DFT results

- L12 MnNi3 (Pm-3m), +2% uniaxial strain along [110]: optB88-vdW volume per atom 11.3 Å³ per atom; vs experimental value: unstrained MnNi3 (Pm-3m): volume 11.60 Å³/atom (diffraction)
- TiSnS4 (P-3m1, trigonal): r2SCAN+D3(BJ) volume per atom 21.1 Å³ per atom
- half-Heusler LiAlSn (F-43m): GGA-PBEsol volume per atom 21.7 Å³ per atom
- SrP (P-6m2, hexagonal): PET-OMat-S (machine-learned potential) volume per atom 28.9 Å³ per atom; vs experimental value: SrP (P-62m): volume 28.14 Å³/atom (diffraction)
- ZrSSe (P3m1, trigonal): rVV10 volume per atom 24.5 Å³ per atom
- Rb2PtP2 (Cmcm, orthorhombic): PET-OMAD-S (machine-learned potential) volume per atom 28.2 Å³ per atom
- Pt2CuZn (Pmmm, orthorhombic): r2SCAN+SOC volume per atom 13.8 Å³ per atom
- CaMg6Sc (P-6m2, hexagonal): GGA-PBEsol volume per atom 24.1 Å³ per atom